Computed values

Formula; Space group; Case; Functional; Remark; Average volume per atom [Å³/atom]; observed
NiAu2Zn; I-4m2; -; DFT-HSE06; -; 14.9; -
Cd2SSe; P-4m2; -; DFT-PBEsol; -; 26.5; -
KAgAsCl6; C2; -; DFT-HSE06; -; 30.6; -
TaTiN; P-3m1; -; DFT-PBEsol; -; 12.6; -
PtMnSe4; P2/m; -; DFT (LDA); "not the ground state; doubtful: it relaxed to a cell whose proportions differ from the given one's by over 8%"; 18.9; -
CoCuPd8; Cmmm; -; EAM (force field); -; 14.2; -
Ta3Zn; Pm-3n; -; PET-OMat-S (machine-learned potential); -; 17.4; -
KRbZnSnTe4; I222; -; DFT-r2SCAN; -; 34.9; -
L10 VIr; -; -; MACE-MPA-0 (machine-learned potential); -; 13.8; volume 14.00 Å³/atom (diffraction)
GeC (germanium carbide); R-3m; (10-10)-plane biaxial strain: +1.5%; GFN1-xTB (tight binding); -; 13.2; -
ZnInGaTe2S2; P1; -; DFT-HSE06; -; 27.5; -
Zn4SSeTe2; P3m1; -; MACE-MPA-0 (machine-learned potential); -; 25.9; -
ZrCuIn; P6_3mc; -; DFT-PBEsol; -; 18.5; -
Rb4Se3S; P3m1; -; DFT-HSE06; -; 38.3; -
Sr2Ag2AsPO8; Amm2; -; DFT-HSE06; -; 14.8; -
ScZrTi2P2; I4mm; -; PET-MAD-S 1.6 (machine-learned potential); -; 16.4; -